Pt7Ni (Fm-3m), +1% biaxial strain in the (001) plane | r2SCAN+rVV10 (remark: doubtful) | magnetic moment per atom 0.4 μB/atom
monoclinic BeCdSn₂SbAs₃ (Cm, #8) | r²SCAN | D_calc 5.524 g cm⁻³ | mean nearest-neighbour distance 2.428 Å | lattice constant a 8.508 Å | b-axis lattice constant 8.517 Å | lattice constant c 7.202 Å | ∠(a, c) of the conventional cell 125.6 degrees
rhombohedral Sr₂Au₃Pb (R-3m, #166) | r2SCAN-L | heat of formation -0.5 eV atom⁻¹
MgCdSSe (Pmm2) | LDA | average volume per atom 24 Å^3/atom
orthorhombic Pt₅Cu (Cmmm, #65) | HSE06 (remark: without LO-TO splitting) | top zone-centre optical mode 201 cm-1
rhombohedral CaCu₄P₂ (R-3m, #166), biaxial ε∥ = -0.5%, (0001) plane | PBEsol | calculated energy gap 0.0 eV
half-Heusler LaPdBi | r²SCAN | calculated energy gap 0.4 eV; vs lab value: band gap = 0.05 eV (polycrystal, thermal activation of resistivity above room temperature)
ZnAl₂O₄ spinel (Fd-3m, #227), ε = -2.25% along [110], all other strain components zero | r²SCAN | elastic strain energy 5.922 meV atom⁻¹ | σ_uniaxial (tensile > 0) -9.100 GPa
orthorhombic BeZn₂SSe₂ (Imm2, #44) | r²SCAN | average volume per atom 20 Å^3/atom
monoclinic Ni₂CuZn (C2/m, #12), in the unit cell of Ir₂CuZn | PBEsol (remark: without LO-TO splitting) | top zone-centre optical mode 191 cm-1
monoclinic MgGeO₃ (C2/m, #12) | r2SCANh | calculated Eg (direct) 4.594 eV; vs lab value: MgGeO3 (Pbca): optical gap = 5.68 eV (polycrystal, 295 K, diffuse reflectance)
tetragonal AgPbSeF (P4/nmm, #129), biaxial ε∥ = -0.5%, (001) plane | HISS | calculated energy gap 2.3 eV
orthorhombic Rb₂Ag₂TiSe₄ (C222, #21) | r2SCAN+D3(BJ) | heat of formation -1.1 eV atom⁻¹
In2S2Te (Immm) | optB88-vdW | heat of formation -0.5 eV atom⁻¹
rhombohedral CdAlAsS (R3m, #160) | r²SCAN | D_calc 4.288 g cm⁻³ | mean nearest-neighbour distance 2.400 Å | lattice constant a 4.056 Å | lattice constant c 20.09 Å | ⟨d⟩ from the Al site to its 4 NNs 2.416 Å
cubic Hf₃Sb (Pm-3m, #221) | rSCAN | D(E) averaged from about 0.2 eV below to about 0.2 eV above EF 0.977 states/eV per atom | average Fermi velocity 3.389 10⁵ m/s